MS-B86bl predicts that AgSn₂ (#225) (-0.8% (111) biaxial strain) has a volume of 25.3 A^3/atom.

DFT (PBEsol) predicts that Na₂CaHfTe₄ (#10) (P = 4 GPa) has a volume of 26.7 A^3/atom.

SevenNet-l3i5 (machine-learned potential) gives Hf₂NbNi₆Ga₃ (#71) a volume of 13.9 A^3/atom.

MACE-MPA-0 (machine-learned potential) gives Ag2Al2Se2TeS (P1) (at 6 GPa) a volume of 22.9 A^3/atom.

r2SCAN meta-GGA predicts that CaCuF₆ (#148) has a volume of 12.9 A^3/atom.

HSE06+D3(BJ) predicts that Rh₃P₃I₄Cl₂ (#8) has a volume of 22.9 A^3/atom.

When Cu3Sn (Cmcm) is measured, the volume is 14.29 Å³/atom (293 K, diffraction). r2SCAN+rVV10 predicts that Cu₃Sn (#194) has a volume of 13.9 A^3/atom.

HSE06 hybrid DFT gives InGa₃AsSb₃ (#8) a volume of 23.3 A^3/atom.

DFT-LDA gives RbLiWO4 (I-4) a volume of 17.1 A^3/atom.

HISS gives LaTiAu2Ga (I-4m2) a volume of 21.3 A^3/atom.

SevenNet-l3i5 (machine-learned potential) gives Cu2Co2PtNi (P4/mmm) (-0.5% biaxial strain in the (001) plane) a volume of 12.2 A^3/atom.

HSE12s predicts that B20 RuGe (P213) (+1% uniaxial strain along [111]) has a volume of 14.0 A^3/atom.

r2SCAN+rVV10 predicts that WNbMo₄ (#164) has a volume of 15.9 A^3/atom.

vdW-DF3-opt2 gives CsYCdI₆ (#149) (remark: doubtful: it relaxed to a cell whose proportions differ from the given one's by over 8%) a volume of 47.5 A^3/atom.

rVV10 predicts that Cd₂Ga₂S₅ (#164) has a volume of 22.2 A^3/atom.

Experimentally, CuGaSe2 (I-42d) has a volume of 21.76 Å³/atom (293 K, diffraction). r2SCAN+D3(BJ)-ATM gives chalcopyrite CuGaSe₂ (#122) a volume of 21.6 A^3/atom.

DFT (PBEsol) gives ordered Hf₀.₅Zr₁.₅Ag (#99) a volume of 20.4 A^3/atom.

OFR2 gives Co₃PtN (#221) a volume of 10.6 A^3/atom.

When ScN (Fm-3m) is measured, the volume is 10.94 Å³/atom (diffraction). optPBE-vdW gives ScN (P42/mnm) a volume of 15.1 A^3/atom.

r2SCAN+D3(BJ) predicts that In₂Si₂Te₃S₃ (#8) has a volume of 26.6 A^3/atom.

DFT (PBEsol) predicts that Cs₂CaZnAs₂ (#115) has a volume of 31.0 A^3/atom.

PET-OMat-S (machine-learned potential) predicts that LaAuS₂ (#11) (ε_[100] = +2.4%, uniaxial) (remark: doubtful) has a volume of 31.9 A^3/atom.

PET-OMAD-S (machine-learned potential) gives delta-Pd₂Al₃ (#164) (P = 3 GPa) a volume of 15.4 A^3/atom.

r2SCAN meta-GGA predicts that Cd₂OS (#156) has a volume of 20.5 A^3/atom.

r2SCAN+SOC predicts that Mg₃NP (#221) has a volume of 14.3 A^3/atom.

DFT (PBEsol) predicts that MgCdSTe (Pmm2) has a volume of 28.3 A^3/atom.

MACE-MPA-0+D3(BJ) (machine-learned potential) gives CsI₂ (#12) a volume of 53.7 A^3/atom.

r2SCAN meta-GGA predicts that K₂Li₄BiAs (#25) has a volume of 26.2 A^3/atom.

LAK predicts that RbLiTiF6 (P312) has a volume of 15.6 A^3/atom.

r2SCAN meta-GGA gives ScSbO₄ (#65) a volume of 11.9 A^3/atom.

Experimentally, TiB2 (P6/mmm) has a volume of 8.59 Å³/atom (diffraction). r2SCAN meta-GGA predicts that TiB₂ (#141) has a volume of 8.5 A^3/atom.

HSE06 hybrid DFT predicts that NaY2AgSe4 (P2/m) (-3% uniaxial strain along [010]) has a volume of 24.6 A^3/atom.